hybrid DFT (HSE06) run on monoclinic TiZrO4 [No. 12], [001] axis strained uniaxially by +3% (remark: doubtful: the result may have an error that comes from the set-up or the analysis) finished: optical absorption threshold at 10 per micron = 5.013 eV
QSGW run on rhombohedral CoCl3 (cobalt(III) chloride) [No. 148] finished: optical absorption threshold at 10 per micron = 5.010 eV, reflectance at 589 nm = 12.80 %, RI at 589 nm = 2.115, k at 589 nm = 0.000, RI at 193 nm = 2.825, k at 193 nm = 1.384
DFT (LDA) run on tetragonal MgC2 (magnesium acetylide) [No. 136] finished: optical absorption threshold at 10 per micron = 4.526 eV, reflectance at 589 nm = 16.06 %, RI at 589 nm = 2.337, k at 589 nm = 0.000, RI at 193 nm = 1.713, k at 193 nm = 2.104
TPSSh run on wurtzite gallium arsenide [No. 186], +3.6% shear, axes [0001] and [1-100] finished: optical absorption threshold at 10 per micron = 2.571 eV, reflectance at 589 nm = 33.08 %, RI at 589 nm = 3.696, k at 589 nm = 0.199, RI at 193 nm = 1.553, k at 193 nm = 2.948 [measured: unstrained GaAs (zincblende, F-43m): refractive index = 3.6 (single crystal, n0)]
DFT (r2SCAN) run on Ag2CdSiS2Se2 [C2], -0.8% biaxial strain in the (001) plane finished: optical absorption threshold at 10 per micron = 2.789 eV, reflectance at 589 nm = 22.79 %, RI at 589 nm = 2.814, k at 589 nm = 0.174, RI at 193 nm = 2.201, k at 193 nm = 1.514
hybrid DFT (HSE06) run on Rb2InBiBr6 [Fm-3m] finished: optical absorption threshold at 10 per micron = 2.163 eV, reflectance at 589 nm = 20.64 %, RI at 589 nm = 2.588, k at 589 nm = 0.413, RI at 193 nm = 1.323, k at 193 nm = 0.710
DFT-PBEsol run on orthorhombic CrRuP [No. 62] finished: optical absorption threshold at 10 per micron = 0.729 eV, reflectance at 589 nm = 60.58 %, RI at 589 nm = 4.042, k at 589 nm = 3.949, RI at 193 nm = 1.869, k at 193 nm = 2.113
r2SCAN+rVV10 run on orthorhombic C3H3BrO2 [No. 36] finished: optical absorption threshold at 10 per micron = 3.306 eV, reflectance at 589 nm = 10.35 %, RI at 589 nm = 1.949, k at 589 nm = 0.000, RI at 193 nm = 1.536, k at 193 nm = 0.941
hybrid DFT (HSE06) run on rhombohedral HfSiC2 [No. 160], [0001] axis strained uniaxially by +0.75% finished: optical absorption threshold at 10 per micron = 2.351 eV, reflectance at 589 nm = 31.00 %, RI at 589 nm = 3.496, k at 589 nm = 0.228, RI at 193 nm = 2.344, k at 193 nm = 1.722
hybrid DFT (HSE06) run on MnSn3O8 [R-3m], on the lattice of MnPt3O8 finished: optical absorption threshold at 10 per micron = 4.146 eV, reflectance at 589 nm = 13.90 %, RI at 589 nm = 2.189, k at 589 nm = 0.000, RI at 193 nm = 2.139, k at 193 nm = 0.894
rev-vdW-DF2 run on cinnabar-type mercury selenide finished: optical absorption threshold at 10 per micron = 1.747 eV, reflectance at 589 nm = 49.13 %, RI at 589 nm = 4.896, k at 589 nm = 1.932, RI at 193 nm = 1.187, k at 193 nm = 1.517 [measured: HgSe (F-43m): refractive index = 3.46 (at 589 nm)]
PBE0-1/3 run on rhombohedral Ag2MnTeO6 [No. 146] finished: optical absorption threshold at 10 per micron = 4.514 eV, reflectance at 589 nm = 13.33 %, RI at 589 nm = 2.150, k at 589 nm = 0.000, RI at 193 nm = 2.203, k at 193 nm = 0.805
DFT-PBEsol run on Mg2InSbO6 [R3], -2% uniaxial strain along [0001] finished: optical absorption threshold at 10 per micron = 3.483 eV, reflectance at 589 nm = 13.32 %, RI at 589 nm = 2.149, k at 589 nm = 0.000, RI at 193 nm = 2.024, k at 193 nm = 0.699
HSE06+D3 run on orthorhombic SO2 (sulfur dioxide) [No. 41], [100] axis strained uniaxially by -0.8% finished: optical absorption threshold at 10 per micron = 5.349 eV, reflectance at 589 nm = 4.823 %, RI at 589 nm = 1.563, k at 589 nm = 0.000, RI at 193 nm = 2.212, k at 193 nm = 0.276 [measured: SO2 (Aea2): refractive index = 1.48 (film, at 670 nm, 85 K, two-angle laser interferometry)]
r2SCAN50 run on γ-germanium nitride, biaxially strained by -2.4% in the (110) plane, cell otherwise fixed finished: optical absorption threshold at 10 per micron = 7.980 eV, reflectance at 589 nm = 12.82 %, RI at 589 nm = 2.115, k at 589 nm = 0.000, RI at 193 nm = 2.381, k at 193 nm = 0.000 [measured: unstrained Ge3N4 (Fd-3m): refractive index = 2.4 (Brillouin scattering combined with laser ultrasonics)]
LAK run on monoclinic SrN6 [No. 11] finished: optical absorption threshold at 10 per micron = 4.846 eV, reflectance at 589 nm = 11.48 %, RI at 589 nm = 2.025, k at 589 nm = 0.000, RI at 193 nm = 1.383, k at 193 nm = 2.672
HSE12 run on orthorhombic BaSrAl4Se4Te4 [No. 21] finished: optical absorption threshold at 10 per micron = 4.125 eV, reflectance at 589 nm = 17.25 %, RI at 589 nm = 2.421, k at 589 nm = 0.000, RI at 193 nm = 2.439, k at 193 nm = 2.194
mBJ run on BaAgPSe4 [I-4] finished: optical absorption threshold at 10 per micron = 3.280 eV, reflectance at 589 nm = 17.19 %, RI at 589 nm = 2.417, k at 589 nm = 0.001, RI at 193 nm = 1.869, k at 193 nm = 1.121
rev-vdW-DF2 run on 4H-SnS2 [P63mc], +2% uniaxial strain along [11-20] finished: optical absorption threshold at 10 per micron = 1.999 eV, reflectance at 589 nm = 32.96 %, RI at 589 nm = 3.598, k at 589 nm = 0.573, RI at 193 nm = 1.774, k at 193 nm = 2.742 [measured: unstrained SnS2 (P-3m1): refractive index = 2.16 (at 589 nm, least principal value)]
hybrid DFT (HSE06) run on InAl5As4P2 [P3m1] finished: optical absorption threshold at 10 per micron = 3.530 eV, reflectance at 589 nm = 24.89 %, RI at 589 nm = 2.991, k at 589 nm = 0.000, RI at 193 nm = 1.982, k at 193 nm = 2.894
rev-vdW-DF2 run on trigonal MgGeIn2O5 [No. 156] finished: optical absorption threshold at 10 per micron = 2.680 eV, reflectance at 589 nm = 21.37 %, RI at 589 nm = 2.709, k at 589 nm = 0.156, RI at 193 nm = 1.832, k at 193 nm = 1.181
DFT (r2SCAN) run on monoclinic PbTiGeO5 [No. 15], at 16 gigapascals finished: optical absorption threshold at 10 per micron = 2.916 eV, reflectance at 589 nm = 19.01 %, RI at 589 nm = 2.546, k at 589 nm = 0.001, RI at 193 nm = 2.228, k at 193 nm = 1.135
hybrid DFT (HSE06) run on cubic lead zirconate [No. 221] finished: optical absorption threshold at 10 per micron = 4.114 eV, reflectance at 589 nm = 18.09 %, RI at 589 nm = 2.480, k at 589 nm = 0.000, RI at 193 nm = 2.740, k at 193 nm = 1.627 [measured: PbZrO3 (Pbam): refractive index = 2.18 (at 589 nm, middle principal value)]
HSE06+D3 run on trigonal BiOF (bismuth oxyfluoride) [No. 156] (remark: doubtful: it relaxed to a cell whose proportions differ from the given one's by over 8%) finished: optical absorption threshold at 10 per micron = 3.973 eV, reflectance at 589 nm = 11.76 %, RI at 589 nm = 2.044, k at 589 nm = 0.000, RI at 193 nm = 2.837, k at 193 nm = 0.868 [measured: BiOF (zavaritskite, P4/nmm): refractive index = 2.213 (at 589 nm)]
rev-vdW-DF2 run on 2H-WTe2 [P63/mmc] finished: optical absorption threshold at 10 per micron = 1.372 eV, reflectance at 589 nm = 47.21 %, RI at 589 nm = 4.776, k at 589 nm = 1.682, RI at 193 nm = 1.639, k at 193 nm = 2.056
DFT-PBEsol run on tetragonal Ag2Bi2ZrO4Se2 [No. 139], biaxially strained by +1.5% in the (001) plane, cell otherwise fixed finished: optical absorption threshold at 10 per micron = 1.520 eV, reflectance at 589 nm = 37.07 %, RI at 589 nm = 3.879, RI at 193 nm = 1.846, k at 193 nm = 1.984
DFT-PBEsol run on CaO [P63/mmc] finished: optical absorption threshold at 10 per micron = 4.028 eV, reflectance at 589 nm = 12.50 %, RI at 589 nm = 2.094, k at 589 nm = 0.000, RI at 193 nm = 2.149, k at 193 nm = 1.095 [measured: CaO (Fm-3m): refractive index = 1.83 (at 589.3 nm, 293 K)]
hybrid DFT (HSE06) run on trigonal SrCu2GeO4 [No. 154] finished: optical absorption threshold at 10 per micron = 3.512 eV, reflectance at 589 nm = 14.12 %, RI at 589 nm = 2.204, k at 589 nm = 0.020, RI at 193 nm = 1.944, k at 193 nm = 0.696
PBE0 run on Au2BiScSe4 [Amm2] (remark: doubtful) finished: optical absorption threshold at 10 per micron = 2.145 eV, reflectance at 589 nm = 35.65 %, RI at 589 nm = 3.910, k at 589 nm = 0.444, RI at 193 nm = 1.728, k at 193 nm = 1.759
hybrid DFT (HSE06) run on post-perovskite magnesium metagermanate, biaxially strained by +2% in the (100) plane, cell otherwise fixed finished: optical absorption threshold at 10 per micron = 5.753 eV, reflectance at 589 nm = 9.044 %, RI at 589 nm = 1.860, k at 589 nm = 0.000, RI at 193 nm = 2.071, k at 193 nm = 0.224 [measured: unstrained MgGeO3 (phase not stated): refractive index = 1.759 (at 589 nm, greatest principal value)]
DFT (r2SCAN) run on orthorhombic Cd3HgS4 [No. 38], biaxially strained by +1.5% in the (010) plane, cell otherwise fixed finished: optical absorption threshold at 10 per micron = 2.490 eV, reflectance at 589 nm = 20.07 %, RI at 589 nm = 2.581, k at 589 nm = 0.304, RI at 193 nm = 2.143, k at 193 nm = 1.127
TASK run on orthorhombic LaSeO [No. 64], lattice fixed to that of LaSO finished: optical absorption threshold at 10 per micron = 2.777 eV, reflectance at 589 nm = 21.61 %, RI at 589 nm = 2.737, k at 589 nm = 0.010, RI at 193 nm = 2.231, k at 193 nm = 0.787